Crystal	Space group	Case	Theory	Result	experimental value
Cd3Zn2Te5	I-4m2	(100) surface, 8.9 Å film	HISS	calculated minimum direct band gap 2.595 eV	Zn0.40Cd0.60Te (alloy, F-43m): band gap = 1.84 eV (film, 4.5 K, exciton photoluminescence plus binding energy)
monoclinic LaGa3(010)	C2/m, no. 12	10.6 Å thick	HSEsol	workfunction 3.81 eV	-
orthorhombic HfPdSb(010)	Pnma, no. 62	8.7 Å thick	r2SCAN	DOS within ~0.2 eV of E_F 0.594 states/eV per atom	-
beta-NaS	P63/mmc, no. 194	-	SevenNet-0 (machine-learned potential)	formation enthalpy -0.83 eV atom⁻¹	formation enthalpy = -398 kJ/mol for Na2S2 (powder, 298.15 K, experimental value quoted from the National Bureau of Standards tables)
hexagonal BaAu2Sn	P63/mmc, no. 194	germanium-for-tin substitution, 1 of 8 replaced	r2SCAN	substitution energy 0.47 eV	-
tetragonal Sc2AgSi2	P4/mbm, no. 127	-	HSE06	DOS within ~0.4 eV of E_F 0.368 states/eV per atom	-
orthorhombic ordered In0.6Ga0.2Al0.2Sb(100)	Imm2, no. 44	6.8 Å thick	HISS	ionisation energy 5.15 eV	-
tetragonal MoCoGa	I4mm, no. 107	neutral cobalt-site vacancy, 27 atoms per supercell	PBEsol	DOS within ~0.4 eV of E_F 0.651 states/eV per atom; spin polarisation near the Fermi level 2.78 %; largest on-site spin moment 0.312 μB	-